Calculated properties

Crystal, Symmetry, Case, experiment, Theory, Remark, Result
cubic SnO₂, #227, -, SnO2 (P42/mnm): volume 11.91 Å³/atom (diffraction), WC, -, average volume per atom 29.1 Å³ per atom
wurtzite CuCl, -, -, CuCl (F-43m): band gap 3.31 eV, HSE06 hybrid DFT, -, computed smallest valence-to-conduction band gap at the same k-point 1.645 eV
trigonal SrAl₂Si₂, #164, at 3 gigapascals, -, MACE-MPA-0 (machine-learned potential), -, average volume per atom 21.6 Å³ per atom
CsCl-type PdMg, #221, -, -, r2SCAN meta-GGA, -, density of states within about 0.2 eV of the Fermi energy 0.414 states/eV per atom; average vF 6.728 10⁵ m/s
monoclinic Ga₃AlP₄, #8, under biaxial strain of +1% in the (010) plane, -, DFT (PBEsol), -, computed smallest valence-to-conduction band gap at the same k-point 1.634 eV
rhombohedral NiPt, #166, under biaxial strain of +1% in the (0001) plane, -, SevenNet-0 (machine-learned potential), -, average volume per atom 13.6 Å³ per atom
trigonal In₂SSe₂, #164, -, -, PBE+D3(BJ), -, Hill-averaged shear modulus GH 15.10 GPa; Hill-averaged Young's modulus 39.38 GPa; single-crystal elastic constant C11 89.14 GPa; single-crystal elastic constant C12 34.28 GPa; single-crystal elastic constant C13 15.12 GPa; single-crystal elastic constant C33 34.94 GPa
scheelite-type ZrGeO₄, -, -, -, HSE06 hybrid DFT, -, computed smallest valence-to-conduction band gap at the same k-point 5.922 eV
cubic Pb₂HfSnO₆, #225, at 4.5 gigapascals, -, optB88-vdW, doubtful, hole effective mass (harmonic mean over directions) 0.798 m_e
tetragonal NaTmO₂, #141, under biaxial strain of -3% in the (001) plane, -, MACE-MPA-0 (machine-learned potential), -, E_strain 18.23 meV per atom; half-trace of the in-plane stress tensor (compression negative) -7.445 GPa
TaNb3P4, Cc, Cc order with 50% unlike pairs, -, PET-OMat-S (machine-learned potential), -, Hill-averaged shear modulus GH 110.1 GPa; Hill-averaged Young's modulus 276.5 GPa; highest Gamma-point phonon wavenumber of the calculated cell 414.0 1/cm; energy relative to the ordered C2 structure 0.095 meV per atom; Poisson's ratio (Voigt–Reuss–Hill average) 0.256; aggregate compressional wave velocity VP 6.680 km s⁻¹
fcc Al, -, -, -, DFT-LDA, -, density of states within about 0.2 eV of the Fermi energy 0.385 states/eV per atom; average vF 15.06 10⁵ m/s
monoclinic Sc₄InAlN₆, #12, "+2% strain along [001], no Poisson relaxation", -, r2SCAN meta-GGA, without LO-TO splitting, highest-frequency Γ mode without LO–TO splitting 677 1/cm
rhombohedral HfTaSi₂, #166, "+2% strain along [112̄0], no Poisson relaxation", -, DFT (PBEsol), -, mean NN distance 2.579 Å; minimum distance from Hf to its nearest neighbors 2.636 Å; distance from hafnium to the furthest atom in its first coordination sphere 2.663 Å
tetragonal NaMn₄F₁₃, #82, -, -, r2SCAN meta-GGA, -, net magnetic moment μ 0.89 μ_B/atom
trigonal InGa₃Se₃S, #156, -, -, r²SCAN+rVV10, -, electron effective mass 0.15 m_e